1. CsCl-type CaCd: PET-OMAD-S (machine-learned potential) cell volume per atom 26.7 Å^3/atom
2. TaMo3 [Pm-3m]: GGA-PBEsol cell volume per atom 16.2 Å^3/atom
3. CdTe (cadmium telluride), at a pressure of 2 GPa: SevenNet-0 (machine-learned potential) cell volume per atom 34.6 Å^3/atom; vs observed: CdTe (F-43m) at ambient pressure: volume = 34.01 Å³/atom (diffraction)
4. greenockite (cadmium sulphide): PBE+D4 cell volume per atom 25.2 Å^3/atom; vs observed: volume = 25.12 Å³/atom (diffraction)
5. LiIrGa2 [Fm-3m], at a pressure of 6 GPa: GGA-PBEsol cell volume per atom 13.1 Å^3/atom; vs observed: LiIrGa2 (Fm-3m) at ambient pressure: volume = 13.53 Å³/atom (diffraction)
6. NaTl-type NaIn, (001) biaxial strain, ε = -1.2%: MACE-MPA-0 (machine-learned potential) cell volume per atom 25.7 Å^3/atom; vs observed: unstrained NaIn (Fd-3m): volume = 24.63 Å³/atom (diffraction)
7. β-silicon carbide, at a pressure of 15 GPa: GGA-PBEsol cell volume per atom 9.7 Å^3/atom; vs observed: SiC (F-43m) at ambient pressure: volume = 10.35 Å³/atom (diffraction)
8. TiSiO4 (titanium orthosilicate) [I-4m2], under uniaxial strain of +2.4% in the [110] direction: PBEsol+U cell volume per atom 10.2 Å^3/atom